GGA-PBEsol predicts that calcium fluorosilicate (CaSiF6) in Fm-3m, No. 225 has a calculated direct band gap of 7.525 eV.

GGA-PBEsol gives TeO3 in Pnna (remark: doubtful: two programs disagree under PBEsol) a heat of formation of -0.92 eV per atom. Measurements on TeO3 (R-3c) find a formation enthalpy of -83.6 kcal/mol.

GGA-PBEsol predicts that BiTlF6 in R-3, No. 148 ((10-10)-plane biaxial strain: -1.2%) has a cell volume per atom of 19.0 Å³ per atom.

GGA-PBEsol gives CdBiO2Cl in P21/m a cell volume per atom of 18.7 Å³ per atom. Measurements on it find a volume of 18.65 Å³/atom (293 K, diffraction).